Calculated properties

At the HSE06 level, Zn$_4$SiTe$_6$ (C222) shows a calculated smallest valence-to-conduction band separation at the same k-point of 1.89 eV. At the HSE06 level, LiLaO$_2$ (P2$_1$/c) shows a calculated smallest valence-to-conduction band separation at the same k-point of 5.47 eV. At the HSE06 level, BeCN$_2$ (Cmc2$_1$) shows a calculated smallest valence-to-conduction band separation at the same k-point of 3.46 eV. According to HSE06, TlInCl$_2$ (Fm-3m) has a calculated smallest valence-to-conduction band separation at the same k-point of 2.12 eV. Experiment gives CuGaO2 (Pna21) an optical gap of 1.47 eV (at an unstated temperature, by diffuse reflectance, on a powder). At the HSE06 level, 2H-CuGaO$_2$ shows a calculated smallest valence-to-conduction band separation at the same k-point of 3.82 eV. According to HSE06, Sr$_3$GaN$_3$ (P6$_3$/m) has a calculated smallest valence-to-conduction band separation at the same k-point of 1.54 eV. At the HSE06 level, Zn$_2$P$_2$S$_6$ (C2/m) shows a calculated smallest valence-to-conduction band separation at the same k-point of 3.50 eV. According to HSE06, CsCaBi (P4/nmm) has a calculated smallest valence-to-conduction band separation at the same k-point of 1.81 eV. At the HSE06 level, HgSnF$_6$ (R-3) shows a calculated smallest valence-to-conduction band separation at the same k-point of 4.44 eV. At the HSE06 level, SbIO6 (P312) shows a calculated smallest valence-to-conduction band separation at the same k-point of 4.24 eV. According to HSE06, RbYS$_2$ (R-3m) has a calculated smallest valence-to-conduction band separation at the same k-point of 4.02 eV. At the HSE06 level, ZnTiSb2O6 (R3) shows a calculated smallest valence-to-conduction band separation at the same k-point of 3.93 eV. According to HSE06, orthorhombic YF$_3$ (Pnma) has a calculated smallest valence-to-conduction band separation at the same k-point of 10.26 eV. At the HSE06 level, Cd$_2$P$_3$Cl (C2/c) shows a calculated smallest valence-to-conduction band separation at the same k-point of 2.36 eV. According to r2SCAN, Dion–Jacobson layered perovskite CsSr$_2$Nb$_3$O$_{10}$ has a calculated smallest valence-to-conduction band separation at the same k-point of 2.36 eV. At the HSE06+D3 level, Hg$_4$Se$_3$S$_5$O$_{28}$ (P1) shows a calculated smallest valence-to-conduction band separation at the same k-point of 3.94 eV, a mass per unit volume of 4.17 g/cc and an energy above the convex hull of competing phases of 79 meV/atom. According to HSE06, GaAlPSe (R-3m) has a calculated smallest valence-to-conduction band separation at the same k-point of 2.12 eV. Experimentally, ZnSnP2 (I-42d) has a band gap of 1.45 eV (298 K). At the HSE06 level, chalcopyrite ZnSnP2 (I-42d) shows a calculated smallest valence-to-conduction band separation at the same k-point of 1.73 eV. According to HSE06, Mg2PoTe (I-42d) has a calculated smallest valence-to-conduction band separation at the same k-point of 2.53 eV. At the r2SCAN level, Al$_3$BO$_6$ (P-1) shows a calculated smallest valence-to-conduction band separation at the same k-point of 6.71 eV. At the HSE06 level, SnICl (Pnma) shows a calculated smallest valence-to-conduction band separation at the same k-point of 3.15 eV. At the HSE06 level, TlZnAsS$_3$ (Cmce) shows a calculated smallest valence-to-conduction band separation at the same k-point of 2.58 eV. At the HSE06 level, TlLaOF2 (P4/nmm) shows a calculated smallest valence-to-conduction band separation at the same k-point of 3.55 eV. At the HSE06+D3 level, CsLiO (P4/nmm) shows a calculated smallest valence-to-conduction band separation at the same k-point of 4.15 eV, a mass per unit volume of 5.26 g/cc and an energy above the convex hull of competing phases of 24 meV/atom. In the lab, InPO4 (Cmcm) shows a density of 4.828 g/cm³ (orthorhombic). At the r2SCANh level, CrVO4-type InPO$_4$ (Cmcm) shows a calculated smallest valence-to-conduction band separation at the same k-point of 4.60 eV and a mass per unit volume of 4.81 g/cc. According to HSE06, Ca2BiI (I41/amd) has a calculated smallest valence-to-conduction band separation at the same k-point of 1.62 eV. At the HSE06 level, Cs$_2$NaAgH$_4$ (I-4) shows a calculated smallest valence-to-conduction band separation at the same k-point of 3.72 eV. At the HSE06 level, La2PO2 (P-1) shows a calculated smallest valence-to-conduction band separation at the same k-point of 1.45 eV. At the HSE06 level, AgHgSeBr (Pmma) shows a calculated smallest valence-to-conduction band separation at the same k-point of 2.58 eV. According to HSE06, ZnCl$_2$ (R-3m) has a calculated smallest valence-to-conduction band separation at the same k-point of 5.85 eV. At the HSE06 level, cubic perovskite CsCaF$_3$ (Pm-3m) shows a calculated smallest valence-to-conduction band separation at the same k-point of 9.24 eV. According to PBE0, Li$_2$WO$_4$ (I-42d) has a calculated smallest valence-to-conduction band separation at the same k-point of 7.41 eV and a mass per unit volume of 4.89 g/cc.